Formula	Symmetry	Method	Volume [Å³/atom]	experiment
Sr₄Zn₂AlSi₅	P6̄m2	DFT (r2SCAN)	24.0	-
BaPu₄S₈	C2/m	r²SCAN+rVV10	32.0	-
La3YS4	C2/m	DFT (r2SCAN)	24.4	-
Ba₃InTe₂O₉	P3̄m1	DFT (r2SCAN)	15.2	-
C₇H₁₂Cl₃CuNO	P1̄	r²SCAN+rVV10	10.8	-
Y4ZnAl3	P4/mmm	DFT (r2SCAN)	23.2	-
RbEu3F10	Fm-3m	DFT (r2SCAN)	14.9	volume = 14.83 Å³/atom (diffraction)
HfPd₉Al₂	P4/mmm	DFT (r2SCAN)	14.9	-
C12H16NiS8	P1	r²SCAN+rVV10	11.6	volume = 12.28 Å³/atom (293 K, diffraction)
AmMg₂FeH₈	P3̄m1	DFT (r2SCAN)	9.0	-
Rb₂ZrTeS₂	Cmcm	r²SCAN+rVV10	32.8	-
Ce₂PoO₂	I4/mmm	DFT (r2SCAN)	22.3	-
Ca₄Zn₃	R3̄m	DFT (r2SCAN)	27.8	-
Hf₃AgN	Cmcm	DFT (r2SCAN)	16.9	-
Zn4In	Cmcm	DFT (r2SCAN)	16.8	-
FrNaTe	P4/nmm	r²SCAN+rVV10	40.6	-
Nd₂Pd₃Ge₅	Ibam	DFT (r2SCAN)	19.1	-
TlGeRuO₆	P312	DFT (r2SCAN)	11.6	-
AgAu5Al	P4/mmm	DFT (r2SCAN)	17.9	-
RbPu(SO₄)₂	P2/c	DFT (r2SCAN)	15.5	-
Nb2V4C3P3	C2/c	DFT (r2SCAN)	11.9	-
Ca₂Ga₂Al₅	P4/mmm	DFT (r2SCAN)	19.7	-
ZrIr₆Si₄	P6̄m2	DFT (r2SCAN)	14.4	-
AgPS₃	P4₂/mnm	r²SCAN+rVV10	23.3	AgPS3 (C2/m): volume = 21.13 Å³/atom (diffraction)